First-principles data

We ran SevenNet-0 (machine-learned potential) on InN (indium nitride) in F4̄3m and found that its Voigt–Reuss–Hill shear modulus is 49.02 GPa, its VRH Young's modulus is 128.9 GPa, its elastic stiffness c11 is 154.9 GPa, its elastic stiffness c12 is 96.16 GPa, its elastic stiffness c44 is 69.08 GPa and its isotropic Poisson ratio (VRH) is 0.314.

When OsSi in Pm-3m is calculated with PET-OMAD-S (machine-learned potential), the Voigt–Reuss–Hill shear modulus is 134.8 GPa, the VRH Young's modulus is 349.7 GPa, the elastic stiffness c11 is 494.9 GPa, the elastic stiffness c12 is 182.0 GPa, the elastic stiffness c44 is 122.1 GPa and the isotropic Poisson ratio (VRH) is 0.296.

When intermetallic CuRh in P4/mmm is calculated with PET-OMAD-S (machine-learned potential), the Voigt–Reuss–Hill shear modulus is 71.74 GPa, the VRH Young's modulus is 194.0 GPa, the max. Γ phonon freq. (computed cell) is 260.3 cm-1, the enthalpy of mixing ΔH_mix with respect to pure Fm3̄m rhodium and Fm3̄m copper is 140.6 meV/atom, the isotropic Poisson ratio (VRH) is 0.352 and the polycrystalline longitudinal sound velocity is 5.343 km s⁻¹.

We ran DFT-PBEsol on marcasite-type FeSe₂ in Pnnm and found that its Voigt–Reuss–Hill shear modulus is 102.9 GPa, its VRH Young's modulus is 247.6 GPa, its isotropic Poisson ratio (VRH) is 0.203, its polycrystalline longitudinal sound velocity is 6.096 km s⁻¹ and its speed of sound (shear waves, polycrystal) is 3.720 km s⁻¹.

When KYS₂ (potassium yttrium sulfide) in R3̄m is calculated with DFT-PBEsol, the Voigt–Reuss–Hill shear modulus is 30.25 GPa, the VRH Young's modulus is 74.81 GPa, the elastic stiffness c11 is 97.19 GPa, the elastic stiffness c12 is 26.08 GPa and the elastic stiffness c13 is 26.00 GPa.

When SrCl2 (Fm-3m) is measured, the shear modulus is 16.1 GPa (fluorite), the C11 is 70.2 GPa (195 K, ultrasonic pulse echo), the C12 is 16 GPa (fluorite, single crystal, 300 K, ultrasonic) and the C44 is 9.45 GPa (fluorite, single crystal, 300 K, ultrasonic). When fluorite-type SrCl2 in Fm-3m is calculated with DFT-PBEsol, the Voigt–Reuss–Hill shear modulus is 15.05 GPa, the VRH Young's modulus is 39.91 GPa, the elastic stiffness c11 is 73.26 GPa, the elastic stiffness c12 is 20.60 GPa and the elastic stiffness c44 is 10.16 GPa.

Experimentally, GeO2 (P42/mnm) has a shear modulus of 150 GPa (tetragonal), a Young's modulus of 378 GPa (tetragonal), a C11 of 337.2 GPa (rutile structure, 298 K), a C12 of 188.2 GPa (single crystal, ultrasonics) and a C13 of 187.4 GPa (rutile structure, 298 K). We ran DFT-PBEsol on argutite (GeO₂) and found that its Voigt–Reuss–Hill shear modulus is 131.1 GPa, its VRH Young's modulus is 330.2 GPa, its elastic stiffness c11 is 289.4 GPa, its elastic stiffness c12 is 172.1 GPa and its elastic stiffness c13 is 167.5 GPa.

When HgZn2S2Te in P3m1 is calculated with DFT-PBEsol, the Voigt–Reuss–Hill shear modulus is 21.95 GPa, the VRH Young's modulus is 58.67 GPa, the elastic stiffness c11 is 92.53 GPa, the elastic stiffness c12 is 44.02 GPa, the elastic stiffness c13 is 39.74 GPa and the elastic stiffness c33 is 106.6 GPa.

When rock-salt SrSe is calculated with PET-OMAD-S (machine-learned potential), the Voigt–Reuss–Hill shear modulus is 26.73 GPa, the VRH Young's modulus is 65.73 GPa, the elastic stiffness c11 is 98.91 GPa, the elastic stiffness c12 is 11.27 GPa, the elastic stiffness c44 is 18.98 GPa and the isotropic Poisson ratio (VRH) is 0.229.

We ran PET-MAD-S 1.6 (machine-learned potential) on Pb₂MgSe₂Te in I4/mmm and found that its Voigt–Reuss–Hill shear modulus is 17.01 GPa, its VRH Young's modulus is 45.60 GPa, its elastic stiffness c11 is 81.50 GPa, its elastic stiffness c12 is 43.99 GPa, its elastic stiffness c13 is 18.19 GPa and its elastic stiffness c33 is 104.1 GPa.

Measurements on TiC (Fm-3m) at ambient pressure find a shear modulus of 186 GPa (single crystal, 298 K), a Young's modulus of 462 GPa (298 K, average value), a C11 of 500 GPa and a C44 of 178 GPa (single crystal, 298 K). Measurements on TiC (cubic, Fm-3m) at ambient pressure find a C12 of 113 GPa (single crystal, 298 K). Measurements on TiC (rock salt, Fm-3m) at ambient pressure find a Poisson's ratio of 0.182. We ran PET-OMAD-S (machine-learned potential) on rock-salt TiC in Fm-3m (at 3 GPa) and found that its Voigt–Reuss–Hill shear modulus is 156.3 GPa, its VRH Young's modulus is 397.9 GPa, its elastic stiffness c11 is 569.5 GPa, its elastic stiffness c12 is 152.3 GPa, its elastic stiffness c44 is 128.8 GPa and its isotropic Poisson ratio (VRH) is 0.272.

When Al₂BSb₃ in P3m1 is calculated with PET-OMAD-S (machine-learned potential), the Voigt–Reuss–Hill shear modulus is 30.09 GPa, the VRH Young's modulus is 77.35 GPa, the elastic stiffness c11 is 98.20 GPa, the elastic stiffness c12 is 34.92 GPa, the elastic stiffness c13 is 36.92 GPa and the elastic stiffness c33 is 131.5 GPa.